Computed values

With evGW0@r²SCAN, we obtain for W incorporated on the vanadium sublattice in SeV (No. 63) (site fraction 1/16) a calculated widest gap near the Fermi level of 0.968 eV and a calculated gap between filled and empty levels of 0.968 eV.
With MACE-MPA-0 (machine-learned potential), we obtain for Co2CuRu (No. 119) a volume of 12.0 Å³ per atom.
Calculations on S incorporated on the O sublattice in O2RbYb (No. 166) (site fraction 1/14) with HSE06 yield a density of states within about 0.4 eV of the Fermi level of 0.508 states/eV per atom.
With HISS, we obtain for the (110) surface plane of Ni2W (No. 71) (d_slab = 6.4 Å) a work function of 5.10 eV.
In the lab, AgGaTe2 (I-42d) shows a band gap of 1.32 eV (chalcopyrite, 298 K, direct). Calculations on chalcopyrite AgGaTe2 with PBEsol yield a calculated widest gap near the Fermi level of 0.276 eV and a calculated gap between filled and empty levels of 0.276 eV.
Calculations on the (100) surface plane of Cd2S5Zn3 (No. 5) (d_slab = 13.2 Å) with PBEsol+D3(BJ) yield an electron affinity of 4.53 eV.
With HISS, we obtain for Zn substituting for In (next to 2 In and 10 Ir) in Ir5In3 (Cmmm) (8.33% Zn) a density of states within about 0.4 eV of the Fermi level of 0.422 states/eV per atom.
With BEEF-vdW, we obtain for the (11-20) surface plane of C3Nb2VW (No. 160) (d_slab = 7.7 Å) a work function of 4.03 eV.
Calculations on a neutral missing Cr atom in AlCr4Te8 (No. 216) (26-atom host supercell) with r2SCAN yield a mean outward shift of the defect site's first shell of neighbours of 0.004 Å and a largest shift of a host atom of 0.155 Å.
Calculations on Ca4PdPt2 (No. 166) with SevenNet-0 (machine-learned potential) yield a formation energy of -0.80 eV per atom.
In experiments on Cu2GeS3 (Cc), the band gap is 1.65 eV (powder, 295 K, quantum-efficiency edge). Calculations on Cu2GeS3 (No. 36) with PBEsol+D3(BJ) yield a calculated widest gap near the Fermi level of 0.407 eV and a calculated gap between filled and empty levels of 0.407 eV.
Calculations on a thin (0001)-oriented layer of Ge3N4 (~8 Å thick, outermost N replaced by Sb) with HSEsol yield a calculated smallest direct gap of 1.330 eV.
Calculations on the (10-10) surface plane of Ge2Rh3Zr (No. 194) (d_slab = 3.7 Å) with MACE-MPA-0 (machine-learned potential) yield a surface energy of 1.63 J/m².
Calculations on Ti4TaAl5 (P2/m) with PBEsol yield a density of states within about 0.2 eV of the Fermi level of 0.811 states/eV per atom, a shear modulus (Hill average) of 73.84 GPa, a Young's modulus (Hill average) of 186.2 GPa, a Poisson's ratio (Hill average) of 0.261, a longitudinal speed of sound in a polycrystal of 6.558 km/s and a transverse speed of sound in a polycrystal of 3.731 km/s.
With r²SCAN+SOC, we obtain for Pb substituting for Zr (site 1 of 3) in Zr5P2Se4 (C2/m) (1 in 15) (remark: doubtful: it includes the strain energy of another functional's geometry) a substitution energy of 3.52 eV.
Calculations on the (11-20) surface plane of CaGeO3 (No. 148) (d_slab = 10.3 Å) with vdW-DF3-opt2 (remark: doubtful: it includes the strain energy of another functional's geometry) yield a surface energy of 0.92 J/m².
With HSE06, we obtain for the (100) surface plane of K2S3 (No. 36) (d_slab = 7.2 Å) a mean distance to the nearest neighbour of 2.488 Å, a distance between the film's outermost nuclei of 6.639 Å and a shortest distance between two atoms of 2.052 Å.
With PBEsol, we obtain for AsSbSc2 (No. 123) a formation energy of -1.14 eV per atom.
With rev-vdW-DF2, we obtain for a neutral Li interstitial in Ta2Pt2Se5Te3 (P3m1) (36-atom cell, from the pure elements) (remark: doubtful: it includes the strain energy of another functional's geometry) a formation energy of -1.01 eV.
Calculations on GaIr2Nb2Sb (No. 122) with MACE-MPA-0+D3(BJ) (machine-learned potential) yield a bulk modulus of 184 GPa.
With PBEsol, we obtain for a neutral missing Na atom in a sheet of HfI6Na2 (supercell size: 36 atoms, reference: pure elements) a formation energy of 3.45 eV.
With WC, we obtain for the (100) surface plane of As4In5P (No. 44) (d_slab = 6.4 Å) an ionization potential of 4.97 eV.
Calculations on a neutral Ca-on-Sn antisite in K2CaSnO4 (P2/m) (32-atom cell) with LDA yield a calculated widest gap near the Fermi level of 2.531 eV and a calculated gap between filled and empty levels of 0.000 eV.
Calculations on the (110) surface plane of Cu2MgY (No. 225) (d_slab = 4.6 Å) with HSE06 yield a calculated band gap of 0.00 eV.